crystal & symmetry & case & measured & functional & remark & result \\
\hline
perovskite potassium tantalate & - & silver on the tantalum site, with 25% silver & undoped KTaO3 (perovskite, Pm-3m): band gap 3.6 eV & r2SCAN+rVV10 & doubtful: the moment doesn't fit the electron count, so bands are partly filled on this k-mesh & calculated largest eigenvalue gap in the neighborhood of the Fermi level 2.356 eV; calculated electronic gap between occupied and empty levels 0.000 eV \\
M'-LuTaO4 & P2/c & - & - & HSE06 & - & calculated largest eigenvalue gap in the neighborhood of the Fermi level 5.737 eV; calculated electronic gap between occupied and empty levels 5.737 eV \\
Ga$_{2}$Al$_{3}$N$_{5}$ & C2/m & - & Al0.6Ga0.4N (alloy, wurtzite, P63mc): band gap 4.72 eV (film, 295 K, optical transmission) & HSE06 & - & calculated largest eigenvalue gap in the neighborhood of the Fermi level 3.874 eV; calculated electronic gap between occupied and empty levels 3.874 eV \\
cadmium selenide (CdSe) & R3m & - & CdSe (phase not stated): band gap 1.74 eV (bulk, direct) & HSE06 & - & calculated largest eigenvalue gap in the neighborhood of the Fermi level 1.571 eV; calculated electronic gap between occupied and empty levels 1.571 eV \\
wurtz-stannite Cu$_{2}$CdSiS$_{4}$ & - & - & optical gap 2.52 eV (at an unstated temperature, by diffuse reflectance spectroscopy) & WC & - & calculated largest eigenvalue gap in the neighborhood of the Fermi level 0.947 eV; calculated electronic gap between occupied and empty levels 0.947 eV \\
Sn$_{2}$S$_{3}$Se & P3m1 & - & - & LDA & - & calculated largest eigenvalue gap in the neighborhood of the Fermi level 0.569 eV; calculated electronic gap between occupied and empty levels 0.569 eV \\
Ga6AlPAs6 & R3m & neutral Cu interstitial, 42-atom cell & - & HISS & - & calculated largest eigenvalue gap in the neighborhood of the Fermi level 1.430 eV; calculated electronic gap between occupied and empty levels 0.000 eV \\
K2Te3 & Pnma & - & - & HSE06 & - & calculated largest eigenvalue gap in the neighborhood of the Fermi level 1.351 eV; calculated electronic gap between occupied and empty levels 1.351 eV \\
MgV$_{4}$O$_{10}$ & P$\bar{1}$ & neutral missing vanadium atom (4-fold site), 30-atom supercell & - & B3LYP & - & calculated largest eigenvalue gap in the neighborhood of the Fermi level 3.144 eV; calculated electronic gap between occupied and empty levels 3.144 eV; net spin magnetisation per cell 1 μB; highest spin magnetic moment among all atomic sites 0.689 μB \\
Ba$_{2}$CdAsBi & Cmc2$_{1}$ & silicon on the arsenic site, 1 of 6 replaced & - & r2SCAN & - & calculated largest eigenvalue gap in the neighborhood of the Fermi level 0.290 eV; calculated electronic gap between occupied and empty levels 0.000 eV \\
ZnV2O6 & C2 & - & ZnV2O6 (C2/m): band gap 2.09 eV (powder, diffuse reflectance) & SG4 & doubtful: this method may have relaxed the cell to another structure than the given one & calculated largest eigenvalue gap in the neighborhood of the Fermi level 2.533 eV; calculated electronic gap between occupied and empty levels 2.533 eV \\
GaAl5Sb6 & R3 & Cd substituting for Ga, 1 in 4 & - & HSE06 & - & calculated largest eigenvalue gap in the neighborhood of the Fermi level 1.298 eV; calculated electronic gap between occupied and empty levels 0.000 eV \\
M-fergusonite lutetium niobate & - & - & - & DSH & - & calculated largest eigenvalue gap in the neighborhood of the Fermi level 6.242 eV; calculated electronic gap between occupied and empty levels 6.242 eV \\
CdZn$_{3}$O$_{4}$ & Pmn2$_{1}$ & sulfur on the oxygen site (site 1 of 3), 1 of 16 replaced & CdZn3O4 (alloy, P63mc): band gap 2.46 eV (film, near-band-edge luminescence) & DD-r2SCANH & - & calculated largest eigenvalue gap in the neighborhood of the Fermi level 2.554 eV; calculated electronic gap between occupied and empty levels 2.554 eV \\
KTlPb$_{2}$Br$_{6}$ & R3 & bismuth on the lead site (site 1 of 2), 1 of 6 replaced & - & r2SCAN & - & calculated largest eigenvalue gap in the neighborhood of the Fermi level 2.063 eV; calculated electronic gap between occupied and empty levels 0.000 eV \\
In$_{6}$P$_{2}$As$_{3}$Sb & P$\bar{4}$m2 & - & - & TPSSh & - & calculated largest eigenvalue gap in the neighborhood of the Fermi level 0.279 eV; calculated electronic gap between occupied and empty levels 0.279 eV \\
ZnSiPAs & I2$_{1}$2$_{1}$2$_{1}$ & bismuth on the phosphorus site, 1 of 8 replaced & - & LDA & - & calculated largest eigenvalue gap in the neighborhood of the Fermi level 1.021 eV; calculated electronic gap between occupied and empty levels 1.021 eV \\
BeZnS$_{2}$ & Pna2$_{1}$ & copper on the zinc site, 1 of 8 replaced & - & HSEsol & - & calculated largest eigenvalue gap in the neighborhood of the Fermi level 3.362 eV; calculated electronic gap between occupied and empty levels 0.862 eV; net spin magnetisation per cell 1 μB; highest spin magnetic moment among all atomic sites 0.508 μB \\
LaTl2BiSe4 & P2/m & - & - & SCAN0 & - & calculated largest eigenvalue gap in the neighborhood of the Fermi level 1.680 eV; calculated electronic gap between occupied and empty levels 1.680 eV \\
CsMnCl3 & Pm-3m & - & - & DSH & - & calculated largest eigenvalue gap in the neighborhood of the Fermi level 6.906 eV; calculated electronic gap between occupied and empty levels 6.906 eV; highest spin magnetic moment among all atomic sites 4.704 μB \\
YAgSeTe & Cmm2 & neutral Y vacancy (next to 4 Se and 2 Te), 32-atom cell & - & r2SCAN & - & calculated largest eigenvalue gap in the neighborhood of the Fermi level 0.739 eV; calculated electronic gap between occupied and empty levels 0.000 eV \\
Al$_{2}$BiSbO$_{8}$ & Cmmm & neutral missing aluminum atom, 24-atom supercell & - & PBE0-1/3 & doubtful: the run may have ended in a false, metastable or unconverged electronic or spin state & calculated largest eigenvalue gap in the neighborhood of the Fermi level 0.713 eV; calculated electronic gap between occupied and empty levels 0.000 eV \\
In2SSe2 & I41md & Ga substituting for In, 1 in 12 & - & HSE06 & - & calculated largest eigenvalue gap in the neighborhood of the Fermi level 2.312 eV; calculated electronic gap between occupied and empty levels 2.312 eV \\
Zn$_{7}$S$_{5}$SeTe & R3m & neutral missing sulfur atom (site 5 of 5), 42-atom supercell & - & HSE06 & - & calculated largest eigenvalue gap in the neighborhood of the Fermi level 1.072 eV; calculated electronic gap between occupied and empty levels 1.072 eV \\
RbScIn$_{2}$Cl$_{6}$ & R3 & neutral missing rubidium atom, 40-atom supercell & - & HSE06 & - & calculated largest eigenvalue gap in the neighborhood of the Fermi level 1.715 eV; calculated electronic gap between occupied and empty levels 0.957 eV; net spin magnetisation per cell 1 μB; highest spin magnetic moment among all atomic sites 0.403 μB \\
scheelite YLF & - & hafnium on the yttrium site, 1 of 4 replaced & undoped LiYF4 (scheelite, I41/a): band gap 10.0 eV & HSE06 & - & calculated largest eigenvalue gap in the neighborhood of the Fermi level 7.847 eV; calculated electronic gap between occupied and empty levels 2.208 eV; net spin magnetisation per cell 1 μB \\
Mg$_{6}$TiO$_{8}$ & Fm$\bar{3}$m & gallium on the magnesium site, with 16.7% gallium & - & PBEsol+U & - & calculated largest eigenvalue gap in the neighborhood of the Fermi level 1.992 eV; calculated electronic gap between occupied and empty levels 0.414 eV \\
AgC4NH3I & P-1 & Al substituting for C (site 3 of 4), 1 in 16 & undoped AgC4NH3I (P-1): optical gap 2.92 eV (powder, diffuse reflectance) & HSE06+D3(BJ) & doubtful & calculated largest eigenvalue gap in the neighborhood of the Fermi level 1.329 eV \\
AuSbTe & C2/c & sulfur on the tellurium site, 1 of 12 replaced & - & HSE06 & - & calculated largest eigenvalue gap in the neighborhood of the Fermi level 0.813 eV; calculated electronic gap between occupied and empty levels 0.813 eV \\
Cu$_{2}$CdSnTe$_{4}$ & I$\bar{4}$2m & zinc on the cadmium site, 1 of 4 replaced & - & PBEsol+D3(BJ) & - & calculated largest eigenvalue gap in the neighborhood of the Fermi level 0.386 eV; calculated electronic gap between occupied and empty levels 0.000 eV \\
SnSi$_{2}$As$_{4}$ & P$\bar{4}$2m & - & - & HSE06 & - & calculated largest eigenvalue gap in the neighborhood of the Fermi level 0.308 eV; calculated electronic gap between occupied and empty levels 0.308 eV \\
HfS2 & - & Ti substituting for Hf in a sheet, 25% Ti & - & sX-LDA & - & calculated largest eigenvalue gap in the neighborhood of the Fermi level 1.130 eV; calculated electronic gap between occupied and empty levels 1.130 eV \\